| Formula | Space group | measured | Method | Result |
|---|---|---|---|---|
| Cs1 Fe1 Lu1 O3 | Cmcm, orthorhombic | - | HSE06 | largest sphere-integrated Fe moment magnitude 3.22 μB |
| ZrTiI6 | C2/m | - | HSE06 | largest sphere-integrated Ti moment magnitude 1.44 μB |
| Sr2LaCu3O6 | P4/mmm | - | HSE06 | largest sphere-integrated Cu moment magnitude 0.68 μB |
| F6 In1 U1 | Fm3̄m, cubic | - | HSE06 | largest sphere-integrated U moment magnitude 0.87 μB |
| Fe1 Li4 Nb1 O12 Te2 | P1, triclinic | - | HSE06 | largest sphere-integrated Fe moment magnitude 4.02 μB |
| Cl6 Cr1 Cu1 K1 | C2, monoclinic | - | HSE06 | largest sphere-integrated Cr moment magnitude 2.73 μB; largest sphere-integrated Cu moment magnitude 0.68 μB |
| Al1 Co1 Mg14 O16 | Pmmm, orthorhombic | - | HSE06 | largest sphere-integrated Co moment magnitude 1.81 μB |
| Fr1 Mn2 O4 | P1̄, triclinic | - | HSE06 | largest sphere-integrated Mn moment magnitude 3.32 μB |
| F5 O7 V4 | P1, triclinic | - | HSE06 | largest sphere-integrated V moment magnitude 0.72 μB; largest sphere-integrated O moment magnitude 0.11 μB |
| Fe1 O4 P1 | P6₃mc, hexagonal | Fe1 O4 P1 (Pnma): ordered moment 4.15 μB (for Fe, at 2 K, by neutron diffraction, on a powder) | HSE06 | largest sphere-integrated Fe moment magnitude 3.90 μB; largest sphere-integrated O moment magnitude 0.11 μB |
| Cl7 Fe2 Tl2 | Cm, monoclinic | - | HSE06 | largest sphere-integrated Fe moment magnitude 3.93 μB; largest sphere-integrated Cl moment magnitude 0.15 μB |
| V(C₄O₄)(OH)·3H₂O | P1̄, triclinic | - | HSE06 | largest sphere-integrated V moment magnitude 1.55 μB |
| Co1 Nb1 O7 Sr3 | Cm, monoclinic | - | HSE06 | largest sphere-integrated Co moment magnitude 2.99 μB; largest sphere-integrated O moment magnitude 0.18 μB |
| C₈H₁₃CuN₅O₇ | P1̄, triclinic | - | HSE06 | largest sphere-integrated Cu moment magnitude 0.77 μB |
| N1 O3 Sr2 Tc1 | Cmcm, orthorhombic | - | HSE06 | largest sphere-integrated Tc moment magnitude 0.75 μB; largest sphere-integrated N moment magnitude 0.30 μB |
| Ca1 F6 Na2 Ni1 | P2₁/c, monoclinic | - | HSE06 | largest sphere-integrated Ni moment magnitude 1.76 μB |